compound & space group & system & functional & remark & result & lab value \\
\hline
ScSbSeTe$_{2}$ & - & freestanding sheet, in-plane strain: +2%, biaxial & PBEsol & - & minimum optical phonon frequency ω$_{min}$ at the Γ point (imaginary modes negative) 52.01 cm⁻¹ & - \\
Ti$_{2}$BiKO$_{6}$ & Fm$\bar{3}$m, cubic & under an applied pressure of 6 GPa & GLLB-SC & doubtful & direction-averaged hole mass m$_{h}$ (harmonic mean) 1.612 m₀ & - \\
Al$_{2}$GaInN$_{4}$ & P$\bar{6}$m2, hexagonal & under an applied pressure of 2 GPa & PBE+D3(BJ)-ATM & - & electron effective mass m* 0.18 m₀ & - \\
CaBaHfZrO6 & Pm & +2% uniaxial strain along [100] & r2SCAN & - & lattice parameter a 5.961 angstrom; lattice parameter b 4.105 angstrom; lattice constant c 5.831 angstrom; crystal density 6.324 g/cm3; average nearest-neighbor distance 2.149 angstrom; minimum distance from O to its nearest neighbors 2.015 angstrom & - \\
PdCoBr$_{4}$ & - & freestanding sheet, at the lattice parameters of CoNiBr$_{4}$ & PBEsol & - & D(E) averaged from about 0.2 eV below to about 0.2 eV above E$_{F}$ 1.369 states/eV per atom; spin polarisation of the electronic states near the Fermi level -42.14 %; highest spin magnetic moment among all atomic sites 2.334 μB & - \\
AlNb & R$\bar{3}$m, rhombohedral & - & PBE & - & atomic volume 17.4 Å³/atom & - \\
Ni$_{4}$Fe$_{8}$As$_{5}$ & I4/m, tetragonal & - & PBE & - & atomic volume 12.5 Å³/atom & - \\
InVC2 & P3m1 & -1% uniaxial strain along [0001] & r2SCAN & - & calculated band gap 0.00 eV & - \\
indium antimonide-I & - & - & LDA & - & atomic volume 33.7 Å³/atom & volume 33.85 Å³/atom (diffraction) \\
Pb$_{2}$NaCsBr$_{6}$ & P4/mmm, tetragonal & - & PET-MAD-S 1.6 (machine-learned potential) & - & atomic volume 41.2 Å³/atom & - \\
PtZrSi & F$\bar{4}$3m, cubic & at the lattice parameters of TiPtSi & r2SCAN & - & calculated minimum direct band gap 2.213 eV & - \\
ordered AlP$_{0.5}$As$_{0.5}$ & R3m, rhombohedral & - & SevenNet-0 (machine-learned potential) & - & elastic stiffness constant C$_{44}$ 31.64 GPa; Poisson's ratio ν$_{H}$ in the Hill approximation 0.304; empirical-model Hv 5.345 GPa; polycrystalline longitudinal elastic wave velocity v$_{l}$ 6.474 km/s; v$_{t}$ (polycrystal) 3.433 km/s; Debye temperature from elastic constants 407.1 K & - \\
MoTe2 & - & sheet & PBEsol & - & conduction band minimum below the vacuum level 3.00 eV & - \\
Sn$_{2}$ZnCaLi$_{4}$ & R$\bar{3}$m, rhombohedral & at the lattice parameters of Li$_{4}$CaCdSn$_{2}$ & PBE & - & D(E) averaged from about 0.2 eV below to about 0.2 eV above E$_{F}$ 0.322 states/eV per atom & - \\
In$_{2}$AuNi & P2/m, monoclinic & ε$_{biax}$ = +1.5% in the (100) plane, all other strains zero & PBE & - & calculated band gap 0.00 eV & - \\
Ru$_{3}$LaSi$_{2}$ & P6/mmm, hexagonal & - & optB86b-vdW & - & atomic volume 16.6 Å³/atom & Ru3LaSi2 (P63/m): volume 16.55 Å³/atom (diffraction) \\
Ru$_{2}$TaTi & P4/mmm, tetragonal & under an applied pressure of 2 GPa & PBE & - & atomic volume 15.1 Å³/atom & - \\
Ca2SnPCl3 & P4/mmm & - & PET-MAD-S 1.6 (machine-learned potential) & - & B$_{0}$ 43 GPa & - \\
Ni$_{4}$Pt$_{2}$FeMn & C2/m, monoclinic & - & MACE-MPA-0 (machine-learned potential) & - & modulus of rigidity (Hill average) 97.20 GPa; Hill-averaged Young's modulus 252.3 GPa; Poisson's ratio ν$_{H}$ in the Hill approximation 0.298; polycrystalline longitudinal elastic wave velocity v$_{l}$ 5.310 km/s; v$_{t}$ (polycrystal) 2.848 km/s; Debye temperature from elastic constants 405.4 K & - \\
AlRu$_{5}$Ta$_{2}$Ti$_{2}$ & Amm2, orthorhombic & +2% [001] uniaxial strain & r2SCAN & doubtful & D(E) averaged from about 0.2 eV below to about 0.2 eV above E$_{F}$ 0.309 states/eV per atom & - \\
InSc$_{3}$Y$_{4}$N$_{8}$ & P2/m, monoclinic & - & HSEsol & - & calculated minimum direct band gap 1.329 eV & - \\
TiHfSr$_{2}$O$_{6}$ & Pmm2, orthorhombic & +2% [010] uniaxial strain, lateral dimensions fixed & PBE & - & direction-averaged hole mass m$_{h}$ (harmonic mean) 1.676 m₀ & - \\
yttrium nickelate & R$\bar{3}$c, rhombohedral & - & PBEsol & - & atomic volume 10.2 Å³/atom & - \\
chalcopyrite magnesium silicon nitride & - & +1% [001] uniaxial strain, lateral dimensions fixed & PBE & - & calculated minimum direct band gap 3.721 eV & MgSiN2 (Pna21): smallest direct gap 6.35 eV (film, optical transmittance) \\